DFT results

Compound & Symmetry & Case & Theory & Remark & Volume [Å³/atom] & lab value \\
\hline
rhombohedral RuPt & R-3m & - & BEEF-vdW & - & 14.9 & - \\
Ga5P2AsSb2 & I-4m2 & -2% biaxial strain in the (001) plane & r2SCAN meta-GGA & - & 23.4 & - \\
orthorhombic NiLa$_4$O$_8$ & Cmmm & - & GGA-PBEsol & - & 13.4 & - \\
wolframite-type GaTaO4 & P2/c & +1% biaxial strain in the (001) plane & GGA-PBEsol & - & 10.7 & - \\
trigonal ZnCd$_5$S$_3$Se$_3$ & P3m1 & (10-10) plane strained biaxially by -0.75% & Stillinger-Weber (force field) & - & 25.0 & - \\
tetragonal Pt$_2$FeTi & I4/mmm & - & PET-OMat-S (machine-learned potential) & - & 14.5 & - \\
MgCo2BiO6 & R3 & at 4 GPa & PET-OMat-S (machine-learned potential) & - & 10.1 & - \\
Hg2Cd4S3Se3 & P3m1 & at 2 GPa & HSE06 hybrid DFT & - & 26.5 & - \\
Ta2Hf5 & C2/m & - & mBEEF & - & 20.1 & - \\
monoclinic SnHfO$_4$ & Pm & - & HSE06 hybrid DFT & - & 11.6 & - \\
BaRh2Sn & P63/mmc & - & r2SCAN meta-GGA & - & 25.3 & - \\
CdIn8 & I4/mmm & - & r2SCAN meta-GGA & - & 25.8 & - \\
monoclinic Tl$_4$Sb$_3$PS$_4$ & Cm & - & PET-OMat-S (machine-learned potential) & - & 30.2 & - \\
K2CaBr4 & I4/mmm & - & r2SCAN meta-GGA & - & 37.7 & - \\
tetragonal CoFeCaC$_2$ & I-4m2 & - & MS-PBEl & - & 11.7 & - \\
tetragonal MoTiCN & P4/mmm & - & PET-OMAD-S (machine-learned potential) & - & 9.8 & - \\
triclinic Zn$_2$Cd$_2$MgO$_5$ & P1 & Cm site ordering & SevenNet-l3i5+D3(BJ) (machine-learned potential) & - & 13.7 & - \\
cubic SnAu$_4$Sr & F-43m & - & PET-OMAD-S (machine-learned potential) & - & 20.8 & - \\
orthorhombic Zn$_3$Pb$_2$MgTe$_6$ & Pmm2 & - & HSE06 hybrid DFT & - & 35.3 & - \\
orthorhombic Co$_3$NbTi$_2$ & Amm2 & - & GGA-PBEsol & - & 13.2 & - \\
monoclinic Cu$_6$Ba$_3$SiGe$_2$ & C2/m & (001) plane strained biaxially by +1.5% & SevenNet-0 (machine-learned potential) & - & 22.4 & - \\
CrB-type niobium monoboride & - & (010) plane strained biaxially by +2% & PET-MAD-S 1.6 (machine-learned potential) & - & 11.8 & unstrained NbB (Cmcm): volume = 11.39 Å³/atom (diffraction) \\
monoclinic C$_4$Br$_2$F$_6$Te & C2/c & at 3 GPa & r²SCAN+rVV10 & - & 15.2 & - \\
Nb3Ag & P4/nmm & - & HSE12 & - & 17.8 & - \\
Cd3Zn2Te5 & Cm & - & Stillinger-Weber (force field) & - & 31.6 & - \\
CaHgAs & C2/m & - & SevenNet-l3i5+D3(BJ) (machine-learned potential) & - & 25.0 & - \\
orthorhombic Pt$_2$CrW & Cmmm & - & r2SCAN meta-GGA & not the ground state & 15.0 & - \\
SrCaMgPAs & Cmc21 & +2.4% biaxial strain in the (100) plane & PET-OMAD-S+D3(BJ) (machine-learned potential) & - & 24.7 & - \\
orthorhombic AlNiCeSi$_3$ & Cmcm & - & GGA-PBEsol & - & 15.9 & - \\
orthorhombic VMoNb$_2$S$_8$ & Pmm2 & - & rVV10 & - & 19.3 & - \\
tetragonal CdZnRb$_2$As$_2$ & P-4m2 & - & r2SCAN meta-GGA & - & 28.0 & - \\
chalcopyrite cadmium silicon arsenide & I-42d & - & rMS-RPBEl & - & 24.4 & - \\